Calculated properties

compound, space group, system, expt., method, remark, result
HfTi3N4, Pmmm, -, -, rSCAN, -, computed band gap 0.0 eV
PtCd5, Cmmm, on the lattice of PtAu5, -, SevenNet-l3i5 (machine-learned potential), without LO-TO splitting, highest optical phonon frequency at Γ 186 1/cm
Rb2GeSeTe, P21/m, -, -, DFT (PBEsol), -, volume per atom 38 Å³ per atom
Al3B2As5, R3m, -1.2% biaxial strain in the (10-10) plane, -, DFT (PBEsol), -, volume per atom 19 Å³ per atom
NbCo4Al5, P4/mmm, -, -, HSE06 hybrid DFT, -, computed band gap 0.0 eV
BaZn3Si, I4mm, -, -, HSE06 hybrid DFT, -, DOS within ~0.2 eV of E_F 0.340 states/eV per atom
Cu2TlBSe4, I-4, -, -, HSE06 hybrid DFT, -, computed band gap 1.0 eV
InTaO4, Cmmm, -, InTaO4 (P2/c): volume 11.98 Å³/atom (diffraction), BLYP, -, volume per atom 13 Å³ per atom